DFT results

Zn2Ni2SrBaGe4 (C222) / SevenNet-0 (machine-learned potential) / volume: 20 Å³ per atom
SnMgN2 (I-42d) / DFT-HSE06 / volume: 14 Å³ per atom
InGa2Al3Sb2P4 (P1) / DFT-r2SCAN / volume: 24 Å³ per atom
Nb2ZrHfSi2 (I4mm) / PET-OMAD-S (machine-learned potential) / volume: 18 Å³ per atom
In3Pd6Ag3AuNi2 (Cm) / MACE-MPA-0 (machine-learned potential) / volume: 17 Å³ per atom
PbSn3Cd2Be2As8 (C2) / PET-OMAD-S (machine-learned potential) / volume: 25 Å³ per atom
TiZrGe (Ima2) / DFT-r2SCAN / volume: 18 Å³ per atom
CdAg (Pm-3m) / DFT-PBEsol / volume: 18 Å³ per atom [experiment: volume 18.46 Å³/atom (diffraction)]
Al3CuMo2 (P63/mmc) / PET-OMat-S (machine-learned potential) / volume: 14 Å³ per atom
Mo3S2Se4 (Cm) / rVV10 / volume: 20 Å³ per atom
scheelite-type VSmO4 / DFT-PBEsol / volume: 12 Å³ per atom [experiment: VSmO4 (I41/amd): volume 13.89 Å³/atom (diffraction)]
Pt12CoNi2 (I4/m) / DFT-r2SCAN / volume: 15 Å³ per atom